According to a collision-limit estimate on PBE0-D3(BJ), the gas-phase reaction [Cu(NH2)]2 → 2 Cu(NH2) (remark: not checked against measurements) has a maximum possible log10 k∞ at 200 °C, k∞ in s⁻¹ of -7.0, a maximum possible log10 k∞ at 300 °C, k∞ in s⁻¹ of -2.6 and a maximum possible log10 k∞ at 400 °C, k∞ in s⁻¹ of 0.5. According to r²SCAN on HSE06 geometries, an Au_Hf center in monoclinic HfO2 (charge +2, spin 1/2, about C1 symmetry, nucleus: Hf with 7 O at 2.01 to 2.29 Å, 2.19 Å from the atom with the most spin, mean of 2 alike) has a net spin within the atom's Voronoi cell of -0.010 electrons. At the r²SCAN level, Zr2Ni2In in #127 shows a lattice parameter a of 7.177 Å and a lattice constant c of 3.325 Å. At the r²SCAN level, a nearest-neighbor O_i–S_Ge pair in Ge (at the measured lattice, charge 0, C1 symmetry, atom: the defect's O, with 2 Ge as neighbours) shows a highest local vibrational mode (LVM) frequency with only this atom allowed to move of 789 cm^-1, an Einstein-oscillator wavenumber ν̃_E for one atom vibrating along its second-stiffest axis in an otherwise rigid lattice of 375 cm^-1 and an Einstein wavenumber along the softest principal axis (all other atoms fixed) of 126 cm^-1. At the one-shot HSE06 on r²SCAN+rVV10 orbitals and geometries level, a free-standing (-111) film of 5 cation layers cut from monoclinic (P21/c) ZrO2 (with 1 H2O taken up on each face per 44 Å² cell) (remark: not checked against measurements; sensitive to the arrangement of H; the k-mesh can miss a band edge) shows a mean ionization potential (IP) of the top and bottom surfaces of 7.23 eV, an electron affinity averaged over both surfaces of 1.84 eV and a theoretical band gap E_g (counting any surface states) of 5.39 eV. According to HSE06 on r²SCAN geometries, the 30° Shockley partial dislocation in SiC in #216 (Burgers vector 1/6⟨112⟩, line along ⟨110⟩, glide plane (111), core structure: glide set, with its core atoms paired along the line, dipole array with cores 15 Å apart) (remark: this method missed its lab check) has an energy of the highest occupied state above the bulk valence band maximum, taken over both cores, for a bulk band gap of 2.23 eV of 0.53 eV and a LUMO energy above the bulk valence-band edge, both cores considered, with a bulk bandgap of 2.23 eV of 2.36 eV. According to rev-vdW-DF2//r²SCAN+rVV10, the reaction aniline → NHPh* + H* (by N-H scission, on the surface's metal atoms) on Ru(0001), with a quarter layer of O in hcp hollows (2×2) (1.01 nm² cell) (remark: r2SCAN+rVV10 missed its lab check on barriers) has a reaction barrier from the adsorbed state of 1.41 eV and an energy of the transition state with respect to the separated reactants of -0.13 eV. According to PBEsol, alpha-Ga (axes a < c < b) has a lattice parameter a of 4.479 Å, a unit-cell parameter b of 7.594 Å and a lattice constant c of 4.486 Å. In experiments on Ga (Cmce), a = 4.511, b = 7.645, c = 4.517 Å (diffraction, on the paper's own axes). According to r²SCAN+rVV10, the reaction Si-O + NH3 → Si-NH2 + H-O of one molecule with one Si-O bond in Si4O5N2 in the amorphous state (at the product geometry following scission of a representative 1.62 Å bond in a 124° Si–O–Si linkage, attacked Si originally attached to 3 O and 1 N, leaving-group O to 2 Si) (remark: a learned potential made the glass; other bonds change too; the attacked bond doesn't fully break) has a net Bader charge of the silicon atom under attack of 3.21 e, a q_Bader(leaving O) of -1.46 e, a Bader charge on the N atom of the molecule of -1.64 e and a Bader charge on the transferred H atom of 0.64 e. At the transition-state theory on HSE06-D3(BJ)//r²SCAN+rVV10 level, the etch step SOCl2(g) → Cl (on 1 Ti) + SOCl (on 1 O and 1 Ti) (SOCl2 breaking its S-Cl bond) on bare anatase TiO2(101) slab (in-plane cell area of 1.16 nm²) (remark: not checked against measurements) shows a log₁₀[r(1 Torr, 250 °C)/s⁻¹] for reaction from the gas phase (r per free site) of 2.8, a log₁₀[r(1 Torr, 600 °C)/s⁻¹] for reaction from the gas phase (r per free site) of 1.9, a log base 10 of the per-second reaction rate constant of the adsorbed species at 25 °C of 2.2, a log base 10 of the per-second reaction rate constant of the adsorbed species at 250 °C of 6.4 and a log base 10 of the per-second reaction rate constant of the adsorbed species at 600 °C of 8.7. At the PBE0-D3(BJ)//ωB97X-D3(BJ) level, the gas-phase dissociative electron attachment e⁻ + NiF(acac) → Ni(acac)⁻ + F (acac: acetylacetonato) (remark: not checked against measurements) shows a thermochemical threshold at 0 K of 4.23 eV. At the PBEsol at r²SCAN's lattice level, a nearest-neighbor H_i–Mg_Al pair in alpha-Al2O3 in #167 (charge 0, C1 symmetry, local vibrational mode: the highest of 3, mainly a stretch of O-H) (remark: rough, as the stretch pulls hard on its neighbours) shows a vibrational frequency in the harmonic approximation of 2779 cm^-1.